Compound & Space group & Method & Remark & Formation energy from the elements [eV atom⁻¹] & lab value \\
\hline
RbHg₄P₃ & #166 & DFT (PBEsol) & - & 0.0 & - \\
Cu₃NiTe₄ & #215 & r²SCAN+rVV10 & - & 0.0 & - \\
Ti₄InPbN₂ & #187 & r²SCAN+rVV10 & doubtful: it includes the strain energy of another functional's geometry & -1.2 & - \\
InAl₅PSb₅ & #156 & DFT (PBEsol) & - & -0.1 & - \\
NbNi2 & Immm & r²SCAN+rVV10 & - & -0.2 & - \\
Mg₂Pt₃Si & #166 & MS-PBEl & - & -0.9 & - \\
ZrMoSn₂S₈ & #12 & TM & doubtful: it includes the strain energy of another functional's geometry & -0.8 & - \\
Ru3B2 & Imma & MACE-MPA-0 (machine-learned potential) & - & -0.1 & - \\
Hf₂VTiO₈ & #21 & DFT (r2SCAN) & - & -3.4 & - \\
Nb₁₀Si₇ & #162 & TM & - & -0.8 & - \\
PbGe₈C & #160 & MACE-MPA-0 (machine-learned potential) & - & 0.4 & - \\
YInS₃ & #36 & PET-OMAD-S+D3(BJ) (machine-learned potential) & - & -1.4 & - \\
BaMgAsH & #129 & SCAN+rVV10 & - & -1.0 & - \\
ZrTaSn2Te8 & P2/m & r²SCAN+rVV10 & doubtful: it includes the strain energy of another functional's geometry & -0.4 & - \\
BeCu₂GeS₄ & #40 & r²SCAN+D3(BJ) & doubtful: it includes the strain energy of another functional's geometry & -0.6 & - \\
Li₅HCl₄ & #139 & DFT (r2SCAN) & - & -1.7 & - \\
CuGaSiTe₄ & #82 & MACE-MPA-0 (machine-learned potential) & - & -0.2 & - \\
CoPt₆In & #123 & DFT (r2SCAN) & not the ground state & -0.3 & - \\
Cd₅HgS₅Te & #156 & MACE-MPA-0 (machine-learned potential) & - & -0.5 & - \\
B2 NiGa & Pm-3m & PET-OMat-S (machine-learned potential) & - & -0.4 & formation enthalpy = -0.465 eV per atom (give or take 0.02, by high-temperature direct synthesis calorimetry) \\
ZrFeRhTl & #216 & hybrid DFT (HSE06) & doubtful: it includes the strain energy of another functional's geometry & -0.1 & - \\
ZnGeP2 & R3m & DFT (r2SCAN) & doubtful & -0.2 & ZnGeP2 (I-42d): formation enthalpy = -0.251 eV/atom \\
PdFeCo₆ & #65 & PET-OMat-S (machine-learned potential) & - & 0.0 & - \\
Sc4CoCu3 & Pmm2 & DFT (PBEsol) & - & -0.3 & - \\
In₂B₃N₅ & #119 & MACE-MPA-0 (machine-learned potential) & - & -0.2 & - \\
Zr₃GeP & #63 & SOGGA11 & - & -1.2 & - \\
Cu₃I₂ClBr₆ & #12 & SOGGA & - & -0.3 & - \\
Sc2STe2 & R-3m & GAM & doubtful: it includes the strain energy of another functional's geometry & -0.9 & - \\
TaMoCo & #107 & hybrid DFT (HSE06) & doubtful & 0.0 & - \\
La₂Ni₄CuSi₃ & #115 & LAK & doubtful: it includes the strain energy of another functional's geometry & -0.5 & - \\
Ga₄NP₂As & #156 & WC & - & -0.3 & - \\
Co₄Pt₃Ni & #71 & SevenNet-l3i5 (machine-learned potential) & - & -0.1 & - \\